{"formula": "ScTaO4", "sg": "P-4m2", "case": "at 3 GPa", "xc": "PBEsol", "theoretical band gap [eV]": 2.48}
{"formula": "Cd3ZnTe2Se2", "sg": "Pm", "xc": "SCAN", "theoretical smallest direct gap [eV]": 0.814}
{"formula": "PbSrPt2O6", "sg": "#187", "case": "lattice parameters set to BaSrPt2O6 values", "xc": "r2SCAN", "theoretical smallest direct gap [eV]": 1.842}
{"formula": "matlockite-type SrFBr", "sg": "#129", "xc": "r2SCAN", "remark": "doubtful", "hole mass (harmonic mean over directions) [m_e]": 1.257}
{"formula": "silver(I) chloride", "sg": "#186", "xc": "GFN1-xTB (tight binding)", "mean electron effective mass [electron masses]": 0.90, "experimental value": "AgCl (Fm-3m): electron mass = 0.431 m_e (polaron mass, cyclotron resonance)"}
{"formula": "Ti2PdNiSi4", "sg": "#6", "xc": "PBEsol", "lowest optical phonon at the zone centre (negative if imaginary) [cm⁻¹]": 96.82}
{"formula": "NbMn7O12", "sg": "#8", "xc": "r2SCAN", "net magnetic moment [μB per atom]": 1.50}
{"formula": "ZrSi2O6", "sg": "#21", "xc": "rigid-ion Morse (force field)", "volume [Å³ per atom]": 17.7}
{"formula": "nickel monosilicide", "sg": "#225", "xc": "r2SCAN", "volume [Å³ per atom]": 13.0, "experimental value": "NiSi (Pnma): volume = 12.10 Å³/atom (diffraction)"}
{"formula": "In5AlP2As4", "sg": "#8", "xc": "PBE", "density [g/cm³]": 4.859, "mean distance to the nearest neighbour [Å]": 2.571, "lattice constant a [Å]": 22.17, "lattice constant b [Å]": 4.258, "lattice constant c [Å]": 7.392, "β of the conventional cell [°]": 109.4}
{"formula": "PdNi7Si8", "sg": "Cm", "case": "-2% biaxial strain in the (001) plane", "xc": "RPBE", "density of states within about 0.4 eV of the Fermi level [states/eV per atom]": 0.296}
{"formula": "Ti3ReS8", "sg": "#187", "case": "at p = 0.5 GPa", "xc": "PBE+D3(BJ)", "volume [Å³ per atom]": 17.8}
{"formula": "potassium tantalum oxide", "sg": "#221", "xc": "PBE", "mean electronic relative permittivity": 5.357, "long-wavelength refractive index (mean over directions)": 2.314, "birefringence (extraordinary less ordinary index)": 0.000, "experimental value": "electronic permittivity = 4.592, refractive index = 2.24 (cubic perovskite, single crystal, paraelectric phase)"}
{"formula": "ordered BaZr0.5Ti0.5O3", "sg": "#123", "case": "uniaxial strain ∥ [110]: +3%", "xc": "revTPSS", "theoretical smallest direct gap [eV]": 1.947}
{"formula": "copper aluminum sulfide", "sg": "#166", "xc": "PBE+D3(BJ)", "static dielectric constant": 9.8, "experimental value": "CuAlS2 (I-42d): static permittivity = 7.78 (average over crystal directions)"}
{"formula": "SnGe2Te3", "sg": "#71", "xc": "GLLB-SC", "theoretical band gap [eV]": 0.32}
{"formula": "orthorhombic iridium monosilicide", "case": "at p = 7.5 GPa", "xc": "r2SCAN", "lattice constant a [Å]": 5.518, "lattice constant b [Å]": 3.176, "lattice constant c [Å]": 6.269, "density [g/cm³]": 13.32, "mean distance to the nearest neighbour [Å]": 2.394, "shortest distance from Si to its first shell of neighbours [Å]": 2.394, "experimental value": "IrSi (MnP type, Pnma) at ambient pressure: density = 13.067 g/cm³ (X-ray density); IrSi (Pnma): a = 5.558, b = 3.211, c = 6.273 Å (diffraction, on the paper's own axes)"}
{"formula": "ordered TiSe0.5S0.5", "sg": "#44", "xc": "LDA (VWN)", "theoretical band gap [eV]": 0.00}
{"formula": "SrScCu10", "sg": "#191", "case": "at p = 4 GPa", "xc": "CHGNet 0.3.0 (machine-learned potential)", "volume [Å³ per atom]": 14.4}
{"formula": "Mg3Mn4Al2", "sg": "#2", "xc": "PBE", "lattice constant a [Å]": 5.050, "lattice constant b [Å]": 5.061, "lattice constant c [Å]": 12.73}
{"formula": "ilmenite-type magnesium metagermanate", "sg": "#148", "xc": "PBE", "theoretical band gap [eV]": 4.00, "experimental value": "MgGeO3 (Pbca): optical gap = 5.68 eV (polycrystal, 295 K, diffuse reflectance)"}
{"formula": "YSc3InN5", "sg": "#160", "case": "under biaxial strain of +2.4% in the (0001) plane", "xc": "PBEsol", "theoretical band gap [eV]": 0.46}
{"formula": "ordered Mg0.2Cd0.8O", "sg": "#119", "xc": "PET-OMat-S (machine-learned potential)", "elastic constant C44 [GPa]": 34.78}
{"formula": "Sr2Au3Sb3O8", "sg": "R32", "xc": "SevenNet-0 (machine-learned potential)", "formation energy [eV per atom]": -1.07}
{"formula": "Pb3Ge7C2", "sg": "#8", "xc": "r2SCAN", "remark": "doubtful", "lattice constant c [Å]": 10.02, "β of the conventional cell [°]": 108.7, "mean distance from the Pb site to its 4 nearest neighbours [Å]": 2.844}
{"formula": "Zn2AsBr", "sg": "#160", "case": "[11-20] axis strained by +2.25%, remaining dimensions unchanged", "xc": "PET-OMAD-S (machine-learned potential)", "remark": "without LO-TO splitting", "highest zone-center phonon frequency [cm⁻¹]": 261}
{"formula": "L11 NiCu", "case": "at p = 1.5 GPa", "xc": "PBEsol", "lowest optical phonon at the zone centre (negative if imaginary) [cm⁻¹]": 139.4}
{"formula": "fcc chromium(II) hydride", "xc": "r2SCAN", "remark": "not the ground state", "net magnetic moment [μB per atom]": 1.06}
{"formula": "ordered Hf0.5Zr0.5NbO4", "sg": "#115", "xc": "SevenNet-0 (machine-learned potential)", "bulk modulus [GPa]": 145}
{"formula": "ordered NaO3Br0.5Cl0.5", "sg": "#8", "xc": "PBEsol", "formation energy [eV per atom]": -0.70}
{"formula": "monoclinic Nb6C5", "sg": "#12", "case": "(001) plane strained biaxially by +2.4%, remaining dimensions unchanged", "xc": "optB88-vdW", "density of states within about 0.4 eV of the Fermi level [states/eV per atom]": 0.361}
{"formula": "ZrPdSn", "sg": "F-43m", "xc": "HSE06", "theoretical smallest direct gap [eV]": 1.444}